Computed values

Task: estimate the DD-RSH-CAM with spin-orbit coupling result for BeGeN2 [Pna2_1].
Answer: calculated band gap 5.6 eV
When BeGeN2 (Pmc21) is measured, the band gap is 4.9 eV (powder, diffuse reflectance).

Q: What does an optimally tuned hybrid with spin-orbit coupling give for Al2TeS5 [P1]?
A: The calculated band gap is 3.2 eV.